Computed values

crystal	symmetry	case	method	remark	result	lab value
WMoSe$_4$	P-6m2	+1.5% biaxial strain in the (0001) plane	PBE+D3(BJ)	-	frequency of the lowest Γ-point optical mode (negative values denote imaginary frequencies) 27.34 cm-1	-
SrTiO$_3$	Imma	-	LDA	doubtful: it includes the strain energy of another functional's geometry	formation energy -3.53 eV atom⁻¹	SrTiO3 (Pm-3m): formation enthalpy = -1672.4 kJ/mol, or -3.4666 eV/atom (298 K)
Pb2SnTiO6	P4/mmm	-	HSE06	-	calculated min. direct gap 3.056 eV	-
CaAg$_2$GeO$_4$	I-42m	+2.4% uniaxial strain along [100], other dimensions held	LDA	-	calculated bandgap energy 0.32 eV	-
GaAl$_3$As$_4$	P2/m	+2% biaxial strain in the (100) plane, other dimensions held	PBE+D3	-	density of electronic states g(E) within roughly 0.2 eV on either side of the Fermi level 0.323 states/eV per atom	-
2H-WTe2	P63/mmc	-0.75% biaxial strain in the (0001) plane	rev-vdW-DF2	-	CBM effective mass 0.40 m₀	-
Ca$_3$HfTi$_2$O$_9$	P-3m1	on the lattice of Sr3HfTi2O9	r2SCAN	-	CBM effective mass 0.74 m₀	-
CsRbSnCl$_6$	F-43m	-	PBE	-	atomic volume 33.0 Å3/atom	-
Cd6S2Se3Te	P31m	-	PBE+D3	doubtful: it includes the strain energy of another functional's geometry	formation energy -0.60 eV atom⁻¹	-
CoAgAl$_2$	P4/mmm	at 6 GPa	PET-OMat-S (machine-learned potential)	-	atomic volume 13.5 Å3/atom	-
VTi$_3$Si$_2$Ge$_2$	Pm	-1.2% biaxial strain in the (010) plane	r2SCAN	-	a-axis lattice constant 4.925 angstrom; cell length b 3.695 angstrom; unit-cell parameter c 6.468 angstrom; mass per unit volume 5.587 g/cc; mean nearest-neighbour distance 2.482 angstrom; minimum distance from Ge to its nearest neighbors 2.503 angstrom	-
InNaO	P-42m	-	PBEsol	-	formation energy -0.72 eV atom⁻¹	-
FeCoPtNi	Pmmm	-	SevenNet-0 (machine-learned potential)	-	formation energy -0.06 eV atom⁻¹	-
AgInSn$_2$	P-6m2	-	TPSS	doubtful	density of electronic states g(E) within roughly 0.2 eV on either side of the Fermi level 0.438 states/eV per atom	-
AgBiO$_2$	P6$_3$/mmc	-	LDA	-	calculated min. direct gap 1.584 eV	-
CrCo$_3$Tl$_2$Se$_4$	P-4m2	-	r2SCAN	-	calculated bandgap energy 0.00 eV	-
stishovite (SiO2)	P42/mnm	-3.6% uniaxial strain along [110]	PBEsol	-	static k value 10.1	unstrained SiO2 (amorphous, vitreous silica): static permittivity = 3.8 (293 K)
cubic SrZrO$_3$	Pm-3m	-	RPBE	-	compression modulus 140 GPa	SrZrO3 (Pnma): bulk modulus = 157 GPa (powder, quoted from McKnight et al. and Knight and Bull)
MnZn$_4$S$_5$	P3m1	P3m1 order with 10% unlike pairs	SevenNet-0 (machine-learned potential)	-	atomic volume 20.6 Å3/atom	-
K$_3$Sb	P6$_3$/mmc	+2% biaxial strain in the (0001) plane	PBE	-	calculated bandgap energy 0.41 eV	unstrained K3Sb (α, P63/mmc): band gap = 1.1 eV
BaSrTi$_2$O$_6$	Fm-3m	-	PBE	-	formation energy -3.14 eV atom⁻¹	-
Cs$_2$SeBr$_6$	Fm-3m	+2.4% uniaxial strain along [111], other dimensions held	HSE06@PBE	-	calculated min. direct gap 3.142 eV	-
LaLuAl$_2$O$_6$	R32	+3% biaxial strain in the (0001) plane	PBE	-	atomic volume 11.2 Å3/atom	-
HfSi$_2$O$_6$	C2	+1.6% biaxial strain in the (001) plane, other dimensions held	HSE06@PBE	-	calculated min. direct gap 6.915 eV	-